[r2SCAN] KYbS₂ (space group P6₃/mmc, #194): volume = 24.8 Å3/atom; vs lab value: KYbS2 (R-3m): volume = 24.70 Å³/atom (301 K, diffraction)
[PBEsol] CoSnF6 (space group I4/m), spins alternating (001) planes: volume = 15.0 Å3/atom; vs lab value: CoSnF6 (R-3): volume = 13.65 Å³/atom (diffraction)
[AM05] Ti7AlN2 (space group Fm-3m): near-Fermi-level density of states (DOS, window half-width ≈ 0.2 eV) = 0.997 states/eV per atom
[r2SCAN] Ta3W2CN4 (space group P3m1), on the lattice of Ta3Zr2CN4: near-Fermi-level density of states (DOS, window half-width ≈ 0.2 eV) = 0.208 states/eV per atom, modulus of rigidity (Hill average) = 190.4 GPa, polycrystalline Young's modulus (Hill) = 458.5 GPa, single-crystal elastic constant C11 = 505.5 GPa, single-crystal elastic constant C12 = 122.7 GPa, single-crystal elastic constant C13 = 100.6 GPa
[GW (G₀W₀@HSE06)] I₂Br (space group C2, #5), uniaxial ε_[100] = +1%, ε⊥ = 0 (remark: doubtful: the step to a band edge, which was taken from another method's bands, may not hold here): calculated lowest direct band-gap energy E_dir = 3.212 eV
[optB88-vdW] Au₂SnSb (space group P4/mmm, #123): ΔEf = 0.04 eV atom⁻¹
[PBEsol] KSrHgSb (space group P-43m, #215) (remark: without LO-TO splitting): maximum zone-center phonon frequency (no LO-TO splitting) = 146 cm⁻¹
[PBEsol] MgPb3S2SeTe (space group I4mm), +1.6% uniaxial strain along [110]: volume = 27.3 Å3/atom